DFT results

r²SCAN predicts that Rb$_{4}$BaOF$_{4}$ (I4/m) has an enthalpy of formation of -2.7 eV per atom. r²SCAN predicts that Cu$_{2}$CdSiS$_{4}$ (Pmn2$_{1}$) has an enthalpy of formation of -0.6 eV per atom. r2SCAN+rVV10 gives Ag2In2SiSe6 (Cc) an enthalpy of formation of -0.5 eV per atom. r²SCAN predicts that SrGe2 (Pnma) has an enthalpy of formation of -0.6 eV per atom. r²SCAN predicts that MoPd8 (I4/mmm) has an enthalpy of formation of -0.1 eV per atom. r²SCAN predicts that ZrTi$_{2}$N$_{4}$ (zirconium titanium nitride) (Cmcm) has an enthalpy of formation of -1.7 eV per atom. r²SCAN gives Ti$_{2}$VIn intermetallic (Cmcm) an enthalpy of formation of -0.2 eV per atom. HSE06+D3 predicts that chalcopyrite AgInS2 (I-42d) has an enthalpy of formation of -0.5 eV per atom. r²SCAN predicts that ordered Zr$_{0.5}$Ti$_{0.5}$Pt$_{3}$ (P6$_{3}$/mmc) has an enthalpy of formation of -1.0 eV per atom. r²SCAN predicts that Sr$_{4}$SnN$_{4}$ (strontium tin nitride) (C2/c) has an enthalpy of formation of -0.6 eV per atom. r²SCAN gives Y$_{3}$AlO$_{6}$ (yttrium aluminum oxide) (Pnnm) an enthalpy of formation of -3.6 eV per atom. r2SCAN+U gives BaNiTeO$_{6}$ (P312) an enthalpy of formation of -1.6 eV per atom. r²SCAN predicts that Hf4CuSi4 (C2/m) has an enthalpy of formation of -0.8 eV per atom. r2SCAN+rVV10 predicts that NdMo$_{6}$Te$_{8}$ (neodymium molybdenum telluride) (R$\bar{3}$) has an enthalpy of formation of -0.5 eV per atom. r2SCAN+rVV10 gives CdBeSe2 (I-42d) an enthalpy of formation of -0.8 eV per atom. r²SCAN gives Pr3ZrSb5 (P63/mcm) an enthalpy of formation of -1.1 eV per atom. r2SCAN+rVV10 predicts that BaTi4Se8 (R-3m) has an enthalpy of formation of -1.5 eV per atom. r²SCAN predicts that Sr3Ga3N5 (P-1) has an enthalpy of formation of -0.8 eV per atom. r2SCAN+rVV10 predicts that AlSiTe (R$\bar{3}$m) has an enthalpy of formation of -0.3 eV per atom. r2SCAN+U predicts that CaVO$_{2}$ (calcium vanadium oxide) (I4$_{1}$/amd) has an enthalpy of formation of -2.7 eV per atom. r2SCAN+rVV10 gives LiSmTe2 (R-3m) an enthalpy of formation of -1.5 eV per atom. GGA-PBEsol predicts that TiCrC2 (P63/mmc) has an enthalpy of formation of -0.5 eV per atom. When Cu3AsS4 (Pmn21) is measured, the formation enthalpy is -0.2231 eV/atom (powder, 298 K, EMF). r2SCANh predicts that luzonite Cu$_{3}$AsS$_{4}$ has an enthalpy of formation of -0.3 eV per atom. r2SCAN+U predicts that Li$_{2}$CuW$_{2}$O$_{8}$ (lithium copper tungsten oxide) (P$\bar{1}$) has an enthalpy of formation of -2.1 eV per atom. r2SCAN+rVV10 predicts that InSbS$_{4}$ (P2/m) has an enthalpy of formation of -0.4 eV per atom. When Bi2Te2Se (R-3m) is measured, the formation enthalpy is -112 kJ/mol. r2SCAN+rVV10 predicts that tetradymite-type Bi$_{2}$Te$_{2}$Se has an enthalpy of formation of -0.3 eV per atom. r²SCAN gives FeNb3Se6 (P6322) an enthalpy of formation of -0.9 eV per atom. Experimentally, Li2O2 (P63/mmc) has a formation enthalpy of -144.8 kcal/mol. HSEsol gives Föppl-structure dilithium peroxide an enthalpy of formation of -1.5 eV per atom. HSE gives Sr2InTaO6 (P21/c) an enthalpy of formation of -2.8 eV per atom. r²SCAN predicts that Li$_{3}$SbO$_{4}$ (lithium orthoantimonate) (I$\bar{4}$3m) has an enthalpy of formation of -2.0 eV per atom. r2SCAN+rVV10 predicts that Pt2Te3 (R-3m) has an enthalpy of formation of -0.3 eV per atom. r2SCAN+U+rVV10 predicts that Sc$_{2}$TiO$_{5}$ (scandium titanium oxide) (Cmc2$_{1}$) has an enthalpy of formation of -3.7 eV per atom.